DFT results

With HSE, we obtain for SmInS3 (Pmc21, No. 26) (remark: 4f levels left out) a calculated E_gap of 2.21 eV.

With HSE, we obtain for SrB2S4 (P21/c) a calculated E_gap of 3.82 eV.

With HSE, we obtain for Y3InO6 (Ia-3, No. 206) a calculated E_gap of 4.01 eV. Measurements on Y1.5In0.5O3 (alloy, Ia-3) find a band gap of 4.7 eV (film, UV-vis transmission).

With r2SCAN+rVV10, we obtain for CuC6O2NH4 (P21/c) a calculated E_gap of 1.37 eV.

With HSE, we obtain for baddeleyite-type NbON (P21/c, No. 14) a calculated E_gap of 2.76 eV. Experiment gives NbON (P21/c) an optical gap of 2.1 eV (at an unstated temperature, on a film).

Calculations on LaAlTeO6 (P-31c, No. 163) with HSE yield a calculated E_gap of 5.63 eV.

With B3LYP, we obtain for CuZn2AlS4 (I-42m, No. 121) a calculated E_gap of 3.13 eV.

With HSE, we obtain for CsCdP (P4/nmm, No. 129) a calculated E_gap of 1.06 eV.

Calculations on TlAg11V12F72 (C2/m, No. 12) with HSE yield a calculated E_gap of 2.25 eV.

With HSE, we obtain for calcite-type InBO3 (R-3c) a calculated E_gap of 4.79 eV. Experimentally, it has a band gap of 5.4 eV (powder).

Calculations on Li2PdGa (F-43m) with r²SCAN yield a calculated E_gap of 0.00 eV.

With HSE, we obtain for ZnGa3ON3 (P1, No. 1) a calculated E_gap of 2.61 eV.

With HSE, we obtain for Mg2GaSbN4 (Pmn21, No. 31) a calculated E_gap of 2.64 eV.

With HSE, we obtain for Ag2CdGeTeSe3 (Cm) a calculated E_gap of 0.70 eV.

With HSE, we obtain for La15Mo8SbO48 (Cm) a calculated E_gap of 3.98 eV.

With HSE, we obtain for AgVP2Te6 (P1, No. 1) a calculated E_gap of 0.93 eV.

With HSE, we obtain for ZnS2O6F2 (P-3) a calculated E_gap of 7.39 eV.

With r²SCAN, we obtain for TiNi4P2 (P42/mnm, No. 136) a calculated E_gap of 0.00 eV.

Calculations on SnIrSe (P21/c, No. 14) with HSE yield a calculated E_gap of 0.93 eV.

With GW (G0W0@r2SCAN), we obtain for K2P (R-3m, No. 166) a calculated E_gap of 0.88 eV.

With r²SCAN, we obtain for NiCuSb2 (P-3m1, No. 164) a calculated E_gap of 0.00 eV.

Calculations on MgHgO2 (R-3m) with DD-RSH-CAM with spin-orbit coupling yield a calculated E_gap of 4.16 eV.

Calculations on PbSnTe2 (R-3m) with evGW0 yield a calculated E_gap of 0.68 eV.

Calculations on Pr2Pd2O7 (Fd-3m, No. 227) with HSE (remark: 4f levels left out) yield a calculated E_gap of 2.13 eV.